## hexagonal Zr5B4 (#187)
r2SCAN results
cell volume per atom: 14.7 A^3/atom

## orthorhombic Sr2C2O6 (#65)
r2SCAN results
cell volume per atom: 14.7 A^3/atom
observed: Sr2C2O6 (Pnma): volume = 12.84 Å³/atom (diffraction)

## HfFeSi3 (Cmmm)
r2SCAN results
cell volume per atom: 14.0 A^3/atom

## triclinic CuSrAsF7 (#2)
r2SCAN results
cell volume per atom: 20.1 A^3/atom

## tetragonal GaRh4NiFe6 (#119)
r2SCAN results
cell volume per atom: 12.8 A^3/atom

## LaAl4Si3 (C2/m)
r2SCAN results
cell volume per atom: 20.7 A^3/atom

## CoGa2Al6 (P-62m)
r2SCAN results
cell volume per atom: 15.6 A^3/atom

## orthorhombic CuCoVTiCa (#63)
r2SCAN results
cell volume per atom: 17.6 A^3/atom

## Co2IrAl4 (I4/mmm)
r2SCAN results
cell volume per atom: 13.7 A^3/atom

## cubic Ir2FeTi (#225)
r2SCAN results
cell volume per atom: 14.1 A^3/atom

## Zn2GaO3(NO3) (P-62m)
r2SCAN+rVV10 results
cell volume per atom: 15.0 A^3/atom

## trigonal AgCuC (#147)
r2SCAN results
cell volume per atom: 12.9 A^3/atom

## rhombohedral Cu2Eu3Se4 (#166)
r2SCAN results
cell volume per atom: 24.1 A^3/atom

## RbTlGe2Te3 (P213)
r2SCANh results
cell volume per atom: 37.3 A^3/atom

## tetragonal AlCo4Fe3 (#127)
r2SCAN results
cell volume per atom: 11.4 A^3/atom

## triclinic Rh2GeS5 (#2)
r2SCAN results
cell volume per atom: 18.3 A^3/atom

## hexagonal GaSi5 (#187)
r2SCAN results
cell volume per atom: 20.4 A^3/atom

## cubic ZrSc3GeAs3 (#221)
r2SCAN results
cell volume per atom: 20.5 A^3/atom

## monoclinic Mo2MgSe7 (#4)
r2SCAN+rVV10 results
cell volume per atom: 23.4 A^3/atom

## orthorhombic Ba2Sb2Te5 (#19), no spin
HSEsol results
cell volume per atom: 35.4 A^3/atom

## hexagonal ScC3N5 (#174)
r2SCAN+rVV10 results
cell volume per atom: 14.9 A^3/atom

## rhombohedral MoAl2Te4 (#166)
r2SCAN+rVV10 results
cell volume per atom: 29.7 A^3/atom

## monoclinic AlMnLaO4 (#14)
r2SCAN+U results
cell volume per atom: 14.2 A^3/atom

## rhombohedral ZrScMgYO6 (#146)
r2SCAN results
cell volume per atom: 12.2 A^3/atom